compound; symmetry; case; lab value; method; remark; result
double perovskite NiMoBa2O6; Fm-3m; -; a = 8.041 Å (295 K, neutron powder diffraction); PBEsol; not the ground state; "density ρ 6.873 g/cm^3; average nearest-neighbour interatomic distance 2.118 Å; a-axis length 7.977 Å; avg. NN distance at the Mo site (6 neighbors) 1.926 Å"
cubic Cu4CoTa; F-43m; -; -; r2SCAN; -; "density ρ 11.23 g/cm^3; average nearest-neighbour interatomic distance 2.474 Å; a-axis length 6.635 Å; avg. NN distance at the Co site (16 neighbors) 2.780 Å"
lanthanum stannate pyrochlore; -; +1.5% [110] uniaxial strain; -; HSE06; -; "density ρ 6.752 g/cm^3; average nearest-neighbour interatomic distance 2.143 Å; minimum first-shell distance around Sn 2.071 Å; maximum distance from Sn to its first-shell neighbors 2.101 Å; mean lateral strain ε_lat -0.430 %"
tetragonal Mn2PdPtFe6; P4mm; -; -; PBEsol; doubtful; "density ρ 10.56 g/cm^3; average nearest-neighbour interatomic distance 2.474 Å; a-axis length 2.618 Å; c 17.13 Å; avg. NN distance at the Mn site (12 neighbors) 2.506 Å"
CdBeZn2S4; I-42m; -; -; r2SCAN; -; "density ρ 4.079 g/cm^3; average nearest-neighbour interatomic distance 2.230 Å; a-axis length 5.435 Å; c 10.49 Å; avg. NN distance at the Cd site (4 neighbors) 2.527 Å"
tetragonal PbBa3S4; P4/mmm; -; -; r2SCAN; -; "density ρ 4.918 g/cm^3; average nearest-neighbour interatomic distance 3.090 Å; a-axis length 4.471 Å; c 12.62 Å; avg. NN distance at the Pb site (6 neighbors) 3.128 Å"
MgVN2; P63/mmc; -; -; r2SCAN; -; "density ρ 4.710 g/cm^3; average nearest-neighbour interatomic distance 2.070 Å; a-axis length 2.865 Å; c 10.24 Å; avg. NN distance at the V site (6 neighbors) 2.048 Å"
orthorhombic Co2S; Cmcm; -; -; rev-vdW-DF2; -; "density ρ 6.035 g/cm^3; average nearest-neighbour interatomic distance 2.167 Å; a-axis length 3.386 Å; lattice constant b 13.79 Å; c 3.534 Å; avg. NN distance at the S site (4 neighbors) 2.171 Å"
ScAl2B5N8; P3m1; -; -; r2SCAN+D3(BJ); -; "density ρ 2.568 g/cm^3; average nearest-neighbour interatomic distance 1.627 Å; a-axis length 2.706 Å; c 27.02 Å; avg. NN distance at the Sc site (3 neighbors) 1.886 Å"
cubic InCu4Li; F-43m; -; -; r2SCAN; -; "density ρ 7.483 g/cm^3; average nearest-neighbour interatomic distance 2.589 Å; a-axis length 6.936 Å; avg. NN distance at the Li site (16 neighbors) 2.907 Å"
rhombohedral Ir3Ce; R-3m; -1.6% [11-20] uniaxial strain; -; r2SCAN; -; "density ρ 16.76 g/cm^3; mean lateral strain ε_lat 0.588 %"
orthorhombic Co2TaB4; Immm; -; -; PBEsol; -; "density ρ 9.787 g/cm^3; average nearest-neighbour interatomic distance 1.927 Å; a-axis length 3.022 Å; lattice constant b 3.107 Å; c 12.36 Å; avg. NN distance at the Co site (7 neighbors) 2.139 Å"
Sc6InBAl4N12; Cm; -; -; r2SCAN; -; "density ρ 3.750 g/cm^3; average nearest-neighbour interatomic distance 1.924 Å; a-axis length 31.63 Å; lattice constant b 3.320 Å; c 5.735 Å; β (conventional cell) 99.15 degrees"
orthorhombic CsSnI3 (cesium tin iodide); Cmcm; -; -; HSE06; -; "density ρ 4.532 g/cm^3; average nearest-neighbour interatomic distance 3.334 Å; a-axis length 4.729 Å; lattice constant b 16.04 Å; c 12.22 Å; avg. NN distance at the Sn site (6 neighbors) 3.203 Å"
orthorhombic La3MgS; Pmmm; -; -; r2SCAN; -; "density ρ 4.727 g/cm^3; average nearest-neighbour interatomic distance 3.001 Å; a-axis length 3.974 Å; lattice constant b 5.541 Å; c 7.547 Å; avg. NN distance at the S site (6 neighbors) 2.821 Å"
tetragonal Ni2Pt2Co3Mn3; P4mm; -; -; PBEsol; -; "density ρ 11.53 g/cm^3; average nearest-neighbour interatomic distance 2.494 Å; a-axis length 2.702 Å; c 16.76 Å; mean radius of the first coordination shell around the cobalt site 2.578 Å"
monoclinic ScInGe2O7; C2; C2 ordered phase, 33% dissimilar pairs; -; r2SCAN; -; "density ρ 4.932 g/cm^3; average nearest-neighbour interatomic distance 1.815 Å; a-axis length 10.66 Å; lattice constant b 8.793 Å; c 6.613 Å; β (conventional cell) 115.1 degrees"
Sr3ZrFe2O9; P4/mmm; -; -; r2SCAN; -; "density ρ 5.441 g/cm^3; average nearest-neighbour interatomic distance 2.093 Å; a-axis length 3.995 Å; c 11.66 Å; avg. NN distance at the Zr site (6 neighbors) 2.035 Å"
tetragonal Au5Ag3Hf4; I4mm; -; -; r2SCAN; -; "density ρ 15.00 g/cm^3; average nearest-neighbour interatomic distance 2.847 Å; a-axis length 4.908 Å; c 18.59 Å; avg. NN distance at the Hf site (12 neighbors) 3.082 Å"
rhombohedral Cr3Ta3Ge2; R32; -; -; r2SCAN; -; "density ρ 12.13 g/cm^3; average nearest-neighbour interatomic distance 2.498 Å; a-axis length 6.879 Å; c 8.458 Å; avg. NN distance at the Ta site (14 neighbors) 2.834 Å"
hexagonal AuS (gold monosulfide); P6_3/mmc; -; -; r2SCAN+D3(BJ); -; "density ρ 10.27 g/cm^3; average nearest-neighbour interatomic distance 2.650 Å; a-axis length 3.847 Å; c 5.781 Å; minimum nearest-neighbour distance for Au 2.650 Å"
monoclinic TaFeLaBaO6; Cm; -; -; r2SCAN; -; "density ρ 7.624 g/cm^3; β (conventional cell) 125.6 degrees; avg. NN distance at the Ta site (6 neighbors) 1.998 Å"
orthorhombic SeO2Cl2; Fdd2; -; -; r2SCAN+D3(BJ); -; "density ρ 2.695 g/cm^3; average nearest-neighbour interatomic distance 1.823 Å; a-axis length 10.19 Å; lattice constant b 14.56 Å; c 6.042 Å; avg. NN distance at the Se site (2 neighbors) 1.604 Å"
tetragonal Ni2MoNbTi4; P4/mmm; -; -; r2SCAN; -; "density ρ 6.930 g/cm^3; average nearest-neighbour interatomic distance 2.671 Å; a-axis length 4.414 Å; c 6.120 Å; avg. NN distance at the Nb site (8 neighbors) 2.716 Å"